Simulation summary

TiSn2SiO8 (C2/m)
functional: GW (G0W0@PBEsol)
calculated energy gap: 3.53 eV

Ga₂Al₃P₄As (Cm, No. 8), (010) facet, 7.8 Å slab
functional: PBE
conduction band minimum below the vacuum level: 4.28 eV

half-Heusler ZrNiSn (F-43m)
functional: PBE
a-axis lattice constant: 6.150 Å
density: 7.671 g/cm^3
mean NN distance: 2.663 Å
average bond length from Ni to its 8 closest atoms: 2.663 Å
measured: a = 6.109 Å (neutron powder diffraction), density 7.81 g/cm³ (MgAgAs type, X-ray density, X-ray powder diffraction)

rock-salt TiN (Fm-3m), (001) surface, 8.4 Å film
functional: vdW-DF
density of states within about 0.2 eV of the Fermi energy: 0.525 states/eV per atom

GdScSi₂ (Amm2, No. 38), neutral Si vacancy (site 2 of 2), 28-atom supercell, referenced to the pure elements
functional: PBE
ΔEf: 2.33 eV

Ba₃ZrSn₂O₉ (P-3m1, No. 164)
functional: PBEsol
electron effective mass m*: 0.33 m0

PZT 50/50 (I4mm, No. 107), N incorporated on the O sublattice (next to 1 Zr), substitution level 1/18
functional: PBEsol
remark: doubtful: the moment doesn't fit the electron count, so bands are partly filled on this k-mesh
total spin magnetic moment of the cell: 0.750 Bohr magnetons
maximum local spin moment: 0.447 Bohr magnetons

rutile titanium dioxide (P4₂/mnm, No. 136), (100) facet, 9.2 Å slab
functional: RPBE
conduction band minimum below the vacuum level: 5.12 eV
measured: TiO2 (rutile, P42/mnm): electron affinity 3.9 eV (approximate)

HfSeTe (P3m1, No. 156)
functional: PBE+D3(BJ)
a-axis lattice constant: 3.798 Å
c-axis length: 6.381 Å
density: 8.023 g/cm^3
mean NN distance: 2.736 Å
mean interlayer d-spacing: 6.381 Å

In₂AlP₂As (Cm, No. 8), (010) facet, 6.2 Å slab
functional: SCAN
calculated minimum direct energy gap: 1.172 eV

indium antimonide (Pmmn, No. 59), (010) facet, 9.1 Å slab
functional: PET-MAD-S 1.6 (machine-learned potential)
remark: doubtful
surface energy per unit area: 0.37 J/m2

rhombohedral bismuth (R-3m, No. 166)
functional: MACE-MPA-0 (machine-learned potential)
volume: 37.0 Å³ per atom
measured: volume 35.07 Å³/atom (78 K, diffraction)